Calculated properties

- orthorhombic Ca3PbSe4 in Pmmm, No. 47: SCAN calculated band-gap energy 2.12 eV
- ZnSnO2 in Pm: HSE06@PBE calculated band-gap energy 0.90 eV
- LaYTa2O8 in C2: DFT-PBE calculated band-gap energy 3.99 eV
- ZrSSe, nanosheet: DFT-HSE06 calculated band-gap energy 1.45 eV
- InGaAlP3 in P3m1, -2% biaxial strain in the (0001) plane: HSE06@PBE calculated band-gap energy 1.79 eV
- rhombohedral Fe3Au3O8 in R32, No. 155, (0001)-plane biaxial strain: -3%, cell clamped out of plane: DFT-PBE calculated band-gap energy 0.00 eV
- rhombohedral NiCu3 in R-3m, No. 166, +0.5% (0001) biaxial strain: DFT (LDA) calculated band-gap energy 0.00 eV; vs measured: unstrained Cu0.75Ni0.25 (alloy, Fm-3m): band gap = 0 eV (metallic, no gap)
- monoclinic ordered Mg0.25Cd0.5Zn0.25Te in Pm, No. 6, 3 GPa: HSE06@PBE calculated band-gap energy 2.03 eV
- monoclinic ordered Ga0.5Al0.5N in Cm, No. 8, +1.2% (001) biaxial strain: HSE06@PBE calculated band-gap energy 3.90 eV
- trigonal ordered WS1.75Se0.25 in P3m1, No. 156, uniaxial strain ε = +2.4% along [1-100]: DFT-PBE calculated band-gap energy 0.68 eV
- α-MoB2, -3% (0001) biaxial strain: DFT-PBEsol calculated band-gap energy 0.00 eV; vs measured: unstrained MoB2 (hexagonal, P6/mmm): band gap = 0 eV (metallic, no gap)
- rhombohedral WSSe in R3m, No. 160: DFT (LDA) calculated band-gap energy 0.78 eV; vs measured: WSSe (R3m): optical gap = 1.84 eV (film, 1 layer, photoluminescence band centre)
- rhombohedral LiInO2 in R-3m, No. 166, uniaxial strain ε = +0.75% along [0001]: HSE06@PBE calculated band-gap energy 3.88 eV; vs measured: LiInO2 (I41/amd): optical gap = 4.0 eV (from a Tauc plot, at an unstated temperature, by diffuse reflectance, on a powder)
- orthorhombic ordered Ir3Li3ZnSn0.5Ge0.5 in Fmm2, No. 42: DFT (LDA) calculated band-gap energy 0.00 eV
- tetragonal Sr2TiSnO6 in I4/m, No. 87, uniaxial strain ε = +3% along [110]: HSE03 calculated band-gap energy 4.02 eV
- trigonal GaBiO4 in P3121, No. 152: PBE0@PBE calculated band-gap energy 3.11 eV
- orthorhombic ordered Hf0.5Zr0.5O2 in Pmmn, No. 59, -3% (001) biaxial strain: HSE06@PBE calculated band-gap energy 6.35 eV
- NbW3S8, nanosheet, uniaxially strained by +2.4% along a shortest lattice vector, transverse dimensions unchanged: DFT-PBEsol calculated band-gap energy 0.00 eV
- orthorhombic K2NaGaP2 in Ibam, No. 72, uniaxial strain ε = +3% along [010]: HSE06@PBE calculated band-gap energy 1.90 eV
- tetragonal ordered Ba0.5Sr0.5ZrO3 in P4/mmm, No. 123, 4.5 GPa: DFT-HSE06 calculated band-gap energy 4.81 eV
- cubic Mo2Ni in Fm-3m, No. 225: DFT-r2SCAN calculated band-gap energy 0.00 eV
- tetragonal CsHg4As3 in P4/mmm, No. 123, same cell size and shape as CsCd4As3: DFT-r2SCAN calculated band-gap energy 0.00 eV
- orthorhombic Cs2MnTe2 in Ibam, No. 72, uniaxial strain ε = -1.5% along [010]: SCAN calculated band-gap energy 1.83 eV
- wurtzite MgSe in P63mc, No. 186, sheared by +5.4% between the [0001] and [11-20] axes: GW (G₀W₀@PBE) calculated band-gap energy 4.04 eV; vs measured: unstrained MgSe (zinc blende, F-43m): band gap = 4.05 eV (300 K)